1. hexagonal Gd2O3 (space group P-3m1), +1% biaxial strain in the (0001) plane: rigid-ion Morse (force field) volume 15 Å³ per atom; vs expt.: unstrained Gd2O3 (Ia-3): volume = 15.70 Å³/atom (diffraction)
2. InGaAl2O6 (space group Cm), -0.5% biaxial strain parallel to (001): DFT-LDA volume 10 Å³ per atom